Computed values

## CaMg3H8 (Immm)
PBE+D3(BJ) results
mean electron effective mass: 0.67 electron masses

## MoRu11 (R32), +0.5% uniaxial strain along [1-100]
GFN1-xTB (tight binding) results
volume: 15 Å³ per atom

## TaTiS$_{2}$Se$_{2}$ (C2/m, no. 12), +1.5% (100) biaxial strain
DFT-LDA results
density of states within about 0.2 eV of the Fermi level: 0.448 states/eV per atom

## Li2Sr2Mg2O5 (P-3m1)
GGA-PBE results
formation energy: -2.3 eV per atom

## Ge$_{2}$BiSb$_{3}$Te$_{8}$ (Pm, no. 6)
r²SCAN+rVV10 results
formation energy: 0.0 eV per atom

## RuPdNi$_{2}$Ge$_{4}$ (Pm, no. 6), +1.5% (001) biaxial strain
r²SCAN results
volume: 15 Å³ per atom

## WMoSTe$_{3}$ (P3m1, no. 156)
rev-vdW-DF2 results
density: 8.257 g/cm³
mean distance to the nearest neighbour: 2.634 Å
lattice constant a: 3.436 Å
lattice constant c: 13.67 Å
mean distance from the W site to its 3 nearest neighbours: 2.461 Å

## BaSc$_{2}$TiO$_{6}$ (R32, no. 155)
PBE+U results
mean electron effective mass: 1.08 electron masses

## NiAl (R-3m, no. 166)
GGA-PBE results
density of states within about 0.2 eV of the Fermi level: 0.410 states/eV per atom
mean Fermi velocity: 6.225 10⁵ m/s

## CaCu5-type LaCo5 (P6/mmm), +2% biaxial strain in the (0001) plane, other dimensions held
DFT-LDA results
density of states within about 0.2 eV of the Fermi level: 1.829 states/eV per atom
spin polarisation near the Fermi level: -79.29 %
largest spin moment on one atom: 1.509 μB
lab value: unstrained LaCo5 (P6/mmm): ordered moment = 1.76 μB (for Co, 293 K, time-of-flight neutron powder diffraction)

## chalcopyrite BeSiN2 (I-42d), -1.6% uniaxial strain along [001]
GGA-PBEsol results
lowest optical phonon at the zone centre (negative if imaginary): 437.4 cm⁻¹
mean electronic relative permittivity: 4.607
long-wavelength refractive index (mean over directions): 2.147
birefringence (extraordinary less ordinary index): 0.003

## NaBiV$_{4}$O$_{12}$ (P-1, no. 2), pressure: 5 GPa
r²SCAN results
volume: 12 Å³ per atom